Within LDA, Li2CdCl2Br2 [Cmmm] is found to have a mean high-frequency relative permittivity of 3.578 and an orientationally averaged refractive index in the long-wavelength limit of 1.891.
Within r²SCAN+D3(BJ)-ATM, monoclinic Cu$_{4}$Cd$_{2}$SiGeS$_{8}$ [Pm] is found to have a mean atomic volume of 19.2 Å³/atom.
triclinic RuAl$_{7}$ [P$\bar{1}$] was studied in HSE06 (remark: doubtful: it includes the strain energy of another functional's geometry), where its enthalpy of formation equals -0.24 eV/atom.
tetragonal Ti$_{5}$Rh$_{3}$ [P4/mmm] was studied in PBEsol, where its average DOS within approximately ±0.2 eV of the Fermi level equals 0.781 states/eV per atom, its G$_{H}$ equals 66.00 GPa, its VRH-averaged elastic modulus E equals 176.5 GPa, its elastic tensor component C$_{11}$ equals 239.7 GPa, its elastic tensor component C$_{12}$ equals 160.0 GPa and its elastic tensor component C$_{13}$ equals 145.5 GPa.
Within r2SCAN, TiTa4Mo [C2/m] (+1.5% uniaxial strain along [100]) is found to have a length of lattice vector a of 10.45 Å, a length of lattice vector b of 3.210 Å, a c lattice constant of 6.604 Å, a volumetric mass density of 13.73 g/cm³, an average nearest-neighbor distance ⟨d$_{NN}$⟩ of 2.776 Å and a distance from molybdenum to the closest atom in its first coordination shell of 2.745 Å.
Within MS2, hexagonal RbCuTe [P6$_{3}$/mmc] is found to have a computed minimum vertical band gap of 0.753 eV.
Within PET-MAD-S 1.6 (machine-learned potential), Cu3Au-type Pt$_{3}$Cd ((001)-plane biaxial strain: +0.8%) is found to have a ΔE vs. the undeformed cell of 0.932 meV atom⁻¹ and an average in-plane stress (tensile positive) of 1.115 GPa.
Within r2SCAN, α-V$_{2}$O$_{5}$ [Pmmn] (+3% uniaxial deformation along [010]) is found to have a length of lattice vector a of 3.498 Å, a length of lattice vector b of 11.87 Å, a c lattice constant of 4.268 Å, a volumetric mass density of 3.409 g/cm³, an average nearest-neighbor distance ⟨d$_{NN}$⟩ of 1.686 Å and a distance from vanadium to the closest atom in its first coordination shell of 1.576 Å. When V2O5 (alpha, orthorhombic layered, Pmmn) is measured, a = 11.512, b = 4.371, c = 3.564 Å (Pmnm setting, X-ray diffraction, on the paper's own axes). When unstrained V2O5 (Pmmn) is measured, the density is 3.35 g/cm³ (298 K).
Within HSEsol, orthorhombic Ag$_{10}$PtAu [Fmmm] ((100)-plane biaxial strain: -1.5%) is found to have a computed VBM–CBM gap of 0.00 eV.
monoclinic SiTeS$_{4}$ [P2/m] was studied in HSE06+D3(BJ), where its computed minimum vertical band gap equals 0.793 eV and its direction-averaged hole mass m$_{h}$ (harmonic mean) equals 0.294 m0.
tetragonal K$_{2}$MnCl$_{4}$Br$_{2}$ [I4/mmm] was studied in EV93, where its highest spin moment of any atom equals 3.019 μ_B.
Within LDA (VWN), monoclinic Na$_{2}$LaBiSe$_{2}$S$_{2}$ [P2/m] (remark: doubtful) is found to have an average electron effective mass of 0.37 m0.
Within r2SCAN, orthorhombic ScZnRhO$_{4}$ [Imma] ((100)-plane biaxial strain: -0.75%) (remark: doubtful) is found to have a static k value of 13.1.
Within PET-MAD-S 1.6 (machine-learned potential), rock-salt NbC [Fm$\bar{3}$m] (remark: without LO-TO splitting) is found to have a highest optical phonon frequency at Γ of 417 cm^-1. In the lab, NbC (Fm-3m) shows a zone-centre TO phonon of 17 THz (zone-centre optical mode, TO and LO not distinguished).
Within N12, tetragonal CaAlSi [P4/nmm] (remark: without LO-TO splitting) is found to have a highest optical phonon frequency at Γ of 361 cm^-1.
BaMg2Sb2 [P-3m1] was studied in PBEsol, where its highest zone-center phonon frequency of the computed cell equals 239.8 cm^-1.
T′-La2CuO4 [I4/mmm] (-2.25% biaxial strain in the (100) plane, other dimensions held) was studied in PBEsol+DMFT, where its computed VBM–CBM gap equals 0.00 eV.
Within HSE06, rhombohedral Ir$_{4}$Sb$_{4}$TeSe$_{3}$ [R3] is found to have a mean atomic volume of 20.3 Å³/atom.
cubic InPd [Pm$\bar{3}$m] was studied in LDA, where its mean atomic volume equals 16.6 Å³/atom.
Within OFR2, tetragonal ordered AlP$_{0.75}$As$_{0.25}$ [P$\bar{4}$m2] is found to have an average electron effective mass of 0.32 m0.
Within r2SCAN, rhombohedral LaAuCu$_{2}$ [R3m] is found to have a lowest zone-center optical phonon frequency (negative if imaginary) of 79.42 cm^-1.
Within PBEsol, rhombohedral CdAl$_{4}$As$_{4}$S [R3m] ((10$\bar{1}$0)-plane biaxial strain: -0.5%) is found to have a computed VBM–CBM gap of 1.44 eV.
Within rev-vdW-DF2, orthorhombic YMoN$_{3}$ [Ama2] (remark: doubtful) is found to have an average electron effective mass of 0.67 m0.
tetragonal ordered Sc$_{0.5}$Al$_{0.5}$N [I4$_{1}$/amd] ((001)-plane biaxial strain: +1.5%) was studied in PET-OMAD-S (machine-learned potential), where its ΔE vs. the undeformed cell equals 5.389 meV atom⁻¹ and its average in-plane stress (tensile positive) equals 5.674 GPa.